Task: estimate the HSE06@PBE result for the β-Ge3N4(0001) surface (7.7 Å film).
Answer: E_vac − E_CBM 4.75 eV

Q: What does rev-vdW-DF2 give for a sheet of orthorhombic GeS [Pnma] (2 layers)?
A: The E_vac − E_CBM is 3.71 eV.
Measurements on GeS (Pnma) find an electron affinity of 4.11 eV (photoemission ionisation energy minus band gap).

Q: What does PBE0@PBE give for the (110) surface of chalcopyrite AgGaS2 [I-42d] (10.0 Å film)?
A: The E_vac − E_CBM is 3.64 eV.

Q: What does GGA-PBE give for a 2D form of HfSSe [P3m1] (2 layers) (remark: doubtful)?
A: The E_vac − E_CBM is 5.10 eV.

Q: What does BLYP give for the rock salt MgS(001) surface [Fm-3m] (10.4 Å film)?
A: The E_vac − E_CBM is 2.47 eV.

Q: What does PW91 give for the CdHgSe2(11-20) surface [P3m1] (4.3 Å film)?
A: The E_vac − E_CBM is 3.53 eV.

Task: estimate the LDA result for the laurionite-type BrHOPb(100) surface (10.9 Å film) (remark: doubtful: the cell isn't fully relaxed).
Answer: E_vac − E_CBM 4.12 eV

Task: estimate the GGA-PBEsol result for the Pb3S2Se(11-20) surface [P-3m1] (4.2 Å film).
Answer: E_vac − E_CBM 3.18 eV

Task: estimate the HSE06@PBE result for a 2D form of BiSbSe2Te [R-3m] (3 layers).
Answer: E_vac − E_CBM 4.56 eV

Q: What does PBE0@PBE give for the β-O7Si2Y2(110) surface [C2/m] (16.3 Å film)?
A: The E_vac − E_CBM is 1.37 eV.

Task: estimate the GGA-PBEsol result for the (010) surface of Na3PN2O6 [Imm2] (5.2 Å film).
Answer: E_vac − E_CBM 2.66 eV

Q: What does GGA-PBE give for the O3SSc4Se2(100) surface [C2] (8.8 Å film) (remark: doubtful: the cells may differ in a second way, such as a distortion that only some of them made, so their differences needn't come from the stated change)?
A: The E_vac − E_CBM is 4.36 eV.

Task: estimate the r²SCAN result for the AlB3N2P2(010) surface [Cm] (7.6 Å film).
Answer: E_vac − E_CBM 3.92 eV

Task: estimate the HSE06@PBE result for the 2H-CSi(10-10) surface (10.7 Å film, hydrogen-capped).
Answer: E_vac − E_CBM 1.80 eV

Q: What does GGA-PBE give for the Cu2O3Sr(100) surface [Pmmn] (8.0 Å film)?
A: The E_vac − E_CBM is 4.21 eV.

Task: estimate the HSE result for the (11-20) surface of MgZnSe2 [R3m] (12.2 Å film).
Answer: E_vac − E_CBM 3.39 eV

Q: What does PBE+D3(BJ) give for a sheet of In2GaSe2S [Cm] (1 layer)?
A: The E_vac − E_CBM is 4.46 eV.

Q: What does WC give for the (110) surface plane of orthorhombic tridymite (O2Si) [C2221] (4.4 Å film)?
A: The E_vac − E_CBM is 2.28 eV.
As measured, O2Si (amorphous) has an electron affinity of 0.9 eV (298 K).

Task: estimate the LDA result for the monoclinic AlGaO3(100) surface (11.5 Å film).
Answer: E_vac − E_CBM 3.79 eV

Q: What does LDA give for a 2D form of 3R-MoTe2 (4 layers) (remark: doubtful)?
A: The E_vac − E_CBM is 4.30 eV.
Experimentally, MoTe2 (P63/mmc) has an electron affinity of 4.14 eV (film, 5.6 nm, UPS valence edge combined with the Tauc gap).

Q: What does GGA-PBE give for the zinc blende SZn(110) surface [F-43m] (3.8 Å film)?
A: The E_vac − E_CBM is 3.19 eV.
In the lab, the (110) surface of SZn (F-43m) shows an electron affinity of 3.8 eV ((110) face, photoemission ionisation energy minus band gap).

Q: What does LDA give for a 2D form of Cl4N4SnTiZr2 [Fmm2] (3 layers) (remark: doubtful)?
A: The E_vac − E_CBM is 5.61 eV.

Q: What does GGA-PBEsol give for the CaGa2P2(11-20) surface [P63/mmc] (7.7 Å film)?
A: The E_vac − E_CBM is 3.64 eV.

Q: What does HSE06@PBE give for the (010) surface of GeSiO4 [Cmmm] (9.2 Å film)?
A: The E_vac − E_CBM is 4.96 eV.